Simulation summary

crystal, symmetry, theory, remark, calculated band gap [eV], experimental value
Sm2UO6, Immm, hybrid DFT (HSE06), 4f levels left out, 3.11, -
F5K4Tl, No. 71, DFT (r2SCAN), -, 3.94, -
GaOPSe3, No. 1, hybrid DFT (HSE06), -, 3.03, -
Ga4Al2O9, P-3c1, GW (G0W0 from r2SCAN), -, 6.43, -
AlLi2Se4Tl, No. 82, hybrid DFT (HSE06), -, 2.44, -
Rb2KCeCl8, P-1, hybrid DFT (HSE06), -, 2.33, -
tetragonal BaO3Ti, -, hybrid DFT (HSE06), -, 3.31, band gap = 3.2 eV
In17Sr2, No. 166, DFT (r2SCAN), -, 0.00, -
LiMo2O8Sc, No. 164, hybrid DFT (HSE06), -, 5.21, -
N6PTh3, No. 36, hybrid DFT (HSE06), -, 0.00, -
Au6In2Sn, No. 12, hybrid DFT (HSE06), -, 0.00, -
Rb5(HF2)F4·2H2O, No. 56, hybrid DFT (HSE06), -, 7.53, -